Computed values

Within r²SCAN+rVV10, BaAgO2(NO3) (C2221) is found to have a volume of 15 Å³/atom.

molybdenum dichloride dioxide (MoO2Cl2) (C2/m) was studied in GGA-PBE, where its volume equals 24 Å³/atom.

Within r²SCAN, Ga4SiTe4 (I-4) is found to have a volume of 29 Å³/atom.

yttrium(III) telluride (Y2Te3) (Cmcm) (NM calculation) was studied in r²SCAN+rVV10, where its volume equals 32 Å³/atom.

rhombohedral LaOF (R-3m) was studied in r²SCAN+rVV10, where its volume equals 16 Å³/atom. Experimentally, it has a volume of 15.96 Å³/atom (diffraction).

Within r²SCAN, KAuS2 (C2/m) is found to have a volume of 28 Å³/atom.

BaMgTiO4 (Cc) was studied in GGA-PBE, where its volume equals 17 Å³/atom.

Within r²SCAN, ZrV2H5 (I41/amd) is found to have a volume of 8 Å³/atom.